Simulation summary

Q: What does AM05 give for Sr2NCl [R-3m]?
A: The volume is 23 Å³/atom.
In the lab, Sr2NCl (R-3m) shows a volume of 22.81 Å³/atom (diffraction).

Q: What does HSE06+D3(BJ) give for HfZrTiS6 [P3m1] (-0.75% uniaxial strain along [11-20])?
A: The volume is 20 Å³/atom.

Task: estimate the PBEsol result for BiInS3 [R-3].
Answer: elastic Debye temperature 216.9 K

Q: What does AM05 give for AgSnGaF₆ [P312] (at p = 20 GPa)?
A: The calculated band gap is 1.7 eV.